At the DFT-LDA level, NbCoMo4 (space group Cmm2) (+0.8% biaxial strain in the (001) plane) shows a density of states within about 0.2 eV of the Fermi level of 0.779 states/eV per atom.
At the MACE-MPA-0 (machine-learned potential) level, Be2GeSiP4 (space group I-4) shows a bulk modulus of 89 GPa.
According to PBEsol+D3(BJ)-ATM, CsTaF3 (space group Pm-3m, No. 221) (remark: doubtful: the cells may be in different spin or electronic states, so their differences needn't come from the stated change) has a highest zone-centre vibration of the computed cell of 437.9 cm⁻¹.
At the MS-PBEl level, KCaI2Br (space group P1, No. 1) shows an energy of mixing from KCaBr3 and KCaI3 in the R-3 structure of 6.556 meV/atom.
At the r2SCAN meta-GGA level, Mg4IrPtSi2 (space group P-6m2, No. 187) (on the lattice of Mg4IrPtAl2) shows a density of states within about 0.2 eV of the Fermi level of 0.149 states/eV per atom.
At the GFN1-xTB (tight binding) level, In5AlP6 (space group P3m1, No. 156) shows a volume of 25.7 Å³ per atom.
According to HSE06 hybrid DFT, Ag2CdGeS4 (space group I-4, No. 82) has a calculated smallest direct gap of 1.950 eV. Measurements on Ag2CdGeS4 (orthorhombic, Pna2_1, Pna21) find a band gap of 2.32 eV.
According to PBEsol+D3(BJ), ordered CdSe0.4Te0.6 (space group R3m, No. 160) (remark: doubtful: it includes the strain energy of another functional's geometry) has an energy of formation of -0.32 eV per atom.
According to BEEF-vdW, AuS2I (space group C2221) has a calculated smallest direct gap of 0.788 eV.
According to HSE06 hybrid DFT, NbO (space group Pm-3m, No. 221) (+3% biaxial strain in the (110) plane) has a lowest optical phonon at the zone centre (negative if imaginary) of 76.61 cm⁻¹.
At the r2SCAN meta-GGA level, ScInOSe2 (space group P4/nmm) shows a volume of 20.7 Å³ per atom.
According to PET-OMat-S+D3(BJ) (machine-learned potential), GaS (space group R3m, No. 160) has a volume of 21.4 Å³ per atom. When GaS (P63/mmc) is measured, the volume is 21.57 Å³/atom (diffraction).
At the DFT (PBEsol) level, Mg2LaCdP3 (space group P63/mmc, No. 194) shows an energy of formation of -0.78 eV per atom.
According to r2SCAN meta-GGA, Sc2HfTe4 (space group Cmmm) (remark: without LO-TO splitting) has a top optical phonon of 226 cm⁻¹.
According to HSE06+D3(BJ), SiSTe (space group R-3m) (-1.5% biaxial strain in the (0001) plane) has a volume of 20.5 Å³ per atom.
At the HSE06 hybrid DFT level, Ga7P2As4Sb (space group R3m) shows an energy of formation of -0.42 eV per atom.
According to r2SCAN meta-GGA, ordered Mg0.25Zn0.75O (space group P-4m2, No. 115) has an energy of formation of -1.97 eV per atom.
At the HSE06+D3(BJ) level, Cu2SnGeO6 (space group Pmm2, No. 25) (remark: not the ground state) shows a volume of 11.9 Å³ per atom.
At the DFT (PBEsol) level, KNaCu2Se2 (space group P-3m1) (-1% biaxial strain in the (0001) plane) shows a lowest optical phonon at the zone centre (negative if imaginary) of 49.73 cm⁻¹.
At the MACE-MPA-0 (machine-learned potential) level, ZrNiCuSi2 (space group I-4m2, No. 119) shows a shear modulus (Hill average) of 79.12 GPa, a Young's modulus (Hill average) of 201.3 GPa, an elastic constant C11 of 221.1 GPa, an elastic constant C12 of 87.72 GPa, an elastic constant C13 of 113.6 GPa and an elastic constant C33 of 264.9 GPa.
According to HSE06 hybrid DFT, Zr4PdAg (space group Cmmm) (on the lattice of Zr4PdCu) has a density of states within about 0.2 eV of the Fermi level of 0.334 states/eV per atom.
At the optB88-vdW level, Cu2VS4 (space group P-42m) shows a density of states within about 0.2 eV of the Fermi level of 0.801 states/eV per atom, a shear modulus (Hill average) of 12.10 GPa, a Young's modulus (Hill average) of 31.80 GPa, an elastic constant C11 of 91.19 GPa, an elastic constant C12 of 14.01 GPa and an elastic constant C13 of 13.44 GPa.
At the r2SCAN meta-GGA level, CdLa2 (space group Cmcm, No. 63) shows a volume of 33.0 Å³ per atom.
At the DFT (PBEsol) level, Au2SiS3 (space group Cc, No. 9) shows a static permittivity of 11.7.
According to HSE06 hybrid DFT, rock-salt GeS has a volume of 19.5 Å³ per atom. Measurements on GeS (Pnma) find a volume of 20.48 Å³/atom (diffraction).
At the r²SCAN+D3(BJ) level, 2H-SnS2 (space group P-3m1) (at 4.5 GPa) (remark: without LO-TO splitting) shows a top optical phonon of 352 cm⁻¹. In experiments on SnS2 (P-3m1) at ambient pressure, the highest zone-centre phonon is 339 cm⁻¹ (single crystal, room-temperature far-infrared reflectivity).
According to MS2, ordered Al0.5In0.5Sc (space group Pmmm, No. 47) has an energy of formation of -0.48 eV per atom.
At the optPBE-vdW level, Sr2Al3Ga5S14 (space group P1) (remark: doubtful: it includes the strain energy of another functional's geometry) shows an energy of mixing from SrGa4S7 and SrAl4S7 in the C2/c structure of 0.779 meV/atom.
At the PET-OMAD-S (machine-learned potential) level, MgMoPd6 (space group P4/mmm, No. 123) shows a lowest optical phonon at the zone centre (negative if imaginary) of 110.5 cm⁻¹.
According to DFT (PBEsol), AuAsS2 (space group P-1, No. 2) has an energy of formation of -0.04 eV per atom.
According to DFT-LDA, Mg2Al3InO8 (space group Cm, No. 8) has a volume of 9.1 Å³ per atom.
According to PET-OMat-S (machine-learned potential), SrMg3Cu2 (space group P6/mmm, No. 191) has an elastic constant C44 of 27.38 GPa, a Poisson's ratio (Hill average) of 0.281, a longitudinal speed of sound in a polycrystal of 4.290 km/s, a transverse speed of sound in a polycrystal of 2.369 km/s and an elastic Debye temperature of 279.2 K.